Computed values

According to DD-RSH-CAM with spin-orbit coupling, triclinic LaCuW$_{2}$O$_{8}$ (P$\bar{1}$, #2) has an offset of the lowest direct gap above the band gap calculated with DD-RSH-CAM of 0.03 eV. At the hybrid DFT (HSE06) level, AcTaO4 (Cmc21) shows a computed energy band gap of 4.87 eV. At the DFT (r2SCAN) level, the (1$\bar{1}$2) surface of triclinic BaSrLaBiO$_{6}$ (P$\bar{1}$, #2) shows a specific surface energy of 0.87 J m⁻². At the DFT (r2SCAN) level, the (301) surface of Nb2MoB2 (P4/mbm) shows a specific surface energy of 3.44 J m⁻². According to DFT (r2SCAN), rhombohedral LaZr$_{4}$Se$_{8}$ (R$\bar{3}$m, #166) has a ρ$_{calc}$ of 5.34 g cm⁻³, a ΔE vs. competing phases of 12 meV per atom, an E$_{coh}$ of 5.34 eV atom⁻¹ and a DOS(E$_{F}$) of 0.35 per eV per atom. In the lab, BN (hexagonal layered, P63/mmc) shows a smallest direct gap of 6.36 eV (film, 300 K, photocurrent excitation spectroscopy). At the hybrid DFT (HSE06) level, orthorhombic boron nitride (Fmm2, #42) shows a computed direct gap E$_{g}$^dir of 5.93 eV. According to DFT (r2SCAN), tetragonal TcGaSi (I4/mmm, #139) has a bulk modulus K of 160 GPa. According to GW (G0W0 from HSE06), Ag2HgGeTeS3 (Cm) (start: HSE06) has a computed energy band gap of 1.06 eV. At the DFT (r2SCAN) level, Li3OsO4 (Cmmm) shows a ΔH$_{f}$ of -1.74 eV atom⁻¹. At the DFT (r2SCAN) level, the (100) surface of cubic Hf$_{4}$BN$_{3}$ (Pm$\bar{3}$m, #221) (remark: on the Hf2BN side of (100), next to B and Hf) shows a r2SCAN activation energy for dissociation of adsorbed H$_{2}$ of 0.45 eV, a r2SCAN H$_{2}$(g) dissociative chemisorption barrier of 0.243 eV, an E$_{FS}$(H$_{2}$ dissociation, adjacent fragments, r²SCAN) of 0.00 eV and a TS energy for H$_{2}$ bond scission calculated with the r2SCAN meta-GGA of 0.24 eV. According to DFT (r2SCAN), the (10-12) surface of HfZr3C2 (P-3m1) has a specific surface energy of 1.76 J m⁻². At the DFT (r2SCAN) level, cuprite-type aurous oxide shows a computed direct gap E$_{g}$^dir of 0.26 eV. At the r²SCAN+rVV10 level, LaBi3Ti3O12 (Pc) shows a ρ$_{calc}$ of 7.64 g cm⁻³, a ΔE vs. competing phases of -3 meV per atom and an E$_{coh}$ of 5.92 eV atom⁻¹. According to r²SCAN0, tetragonal Ba$_{16}$RhZr$_{7}$O$_{32}$ (P4/mmm, #123) (remark: the magnetic order is undecided) has a max. atomic moment of 0.59 μB and a J$_{s}$ of 0.01 T. According to r²SCAN+rVV10, hexagonal Nb$_{3}$VSe$_{6}$ (P6$_{3}$22, #182) has an atomic volume of 20.0 Å³/atom. At the r²SCAN+rVV10 level, the (011) surface of CsYHgSe3 (Cmcm) shows a specific surface energy of 0.46 J m⁻². When BAsO4 (I-4) is measured, the bulk modulus is 49 GPa (powder, high-pressure X-ray diffraction). According to DFT (r2SCAN), cristobalite-type boron arsenate has a bulk modulus K of 58 GPa. According to DFT (PBEsol), YPd2Si2 (I4/mmm) has a ρ$_{calc}$ of 7.15 g cm⁻³, a ΔE vs. competing phases of -65 meV per atom and a DOS(E$_{F}$) of 0.47 per eV per atom. According to DFT (r2SCAN), scheelite strontium tungsten oxide (I4$_{1}$/a, #88) has an atomic volume of 14.7 Å³/atom. According to DFT (r2SCAN), rhombohedral Mn$_{3}$WSe$_{6}$ (R3, #146) has a ΔH$_{f}$ of -0.60 eV atom⁻¹. According to DFT (r2SCAN), rhombohedral Y$_{2}$SeS (R3m, #160) has an elongation of the equilibrium crystal shape of 1.03, a particle flatness (Wulff model) of 1, a Wulff area ratio A$_{hkl}$/A$_{total}$ for the dominant form of 45 %, an average surface energy γ$_{avg}$ of the Wulff particle of 0.911 J m⁻², an energy of formation for a particle 5 nanometres in size of -1.984 eV atom⁻¹ and a sphericity of the Wulff shape of 0.92. According to DFT (r2SCAN), tetragonal Ac$_{2}$BiO$_{2}$ (I4/mmm, #139) has a bulk modulus K of 58 GPa. According to DFT (r2SCAN), HoNiSb2 (P4/nmm) has a ΔH$_{f}$ of -0.74 eV atom⁻¹. At the r²SCAN+rVV10 level, LaPt4In6 (I-42m) shows a ρ$_{calc}$ of 10.95 g cm⁻³, a ΔE vs. competing phases of 14 meV per atom, an E$_{coh}$ of 4.78 eV atom⁻¹ and a DOS(E$_{F}$) of 0.18 per eV per atom. At the DFT (r2SCAN) level, trigonal Ti$_{3}$Ni$_{4}$Al$_{2}$ (P$\bar{3}$m1, #164) shows an atomic volume of 12.9 Å³/atom. At the TASK level, orthorhombic KTiTaO$_{5}$ (Pnma, #62) shows a computed min. direct gap minus E$_{g}$ (TASK mGGA) of 0.06 eV. At the DFT (r2SCAN) level, the (110) surface of tetragonal Ga$_{2}$SiTe (I$\bar{4}$2d, #122) shows a VBM depth below vacuum of 4.97 eV. According to DFT (r2SCAN), tetragonal Ti$_{3}$IrO (I4/mcm, #140) has an atomic volume of 13.4 Å³/atom. According to DFT (r2SCAN), tetragonal NbSe$_{4}$ (P4/mcc, #124) has a ρ$_{calc}$ of 5.95 g cm⁻³, a ΔE vs. competing phases of 49 meV per atom, an E$_{coh}$ of 3.91 eV atom⁻¹ and a DOS(E$_{F}$) of 0.23 per eV per atom. At the DFT (r2SCAN) level, cubic Li$_{3}$Pd (Fm$\bar{3}$m, #225) shows a ρ$_{calc}$ of 3.65 g cm⁻³, a ΔE vs. competing phases of 6 meV per atom, an E$_{coh}$ of 2.47 eV atom⁻¹ and a DOS(E$_{F}$) of 0.25 per eV per atom. At the a learned potential, harmonic, on a structure that the potential relaxed and DFT didn't level, sodalite-type C4A3 shows a minimum optical mode frequency at Γ from a machine-learning force field (MLFF, imaginary modes negative) of 65 cm^-1, a highest Γ-point phonon frequency without LO-TO splitting (machine-learning potential) of 881 cm^-1, a lowest vibrational wavenumber among modes that double the unit cell (machine-learned force field, negative when imaginary) of 77 cm^-1, a most negative phonon frequency (MLIP, 0 if no imaginary modes) of 0 cm^-1, a maximum phonon frequency (machine-learning potential) of 924 cm^-1 and a first moment of the normalised phonon DOS from a machine-learned potential of 437 cm^-1. At the DFT (r2SCAN) level, the (10-10) surface of Ba2TiVS6 (P-3m1) shows a ΔE$_{ads}$ of undissociated H$_{2}$O at the r²SCAN level of -0.66 eV.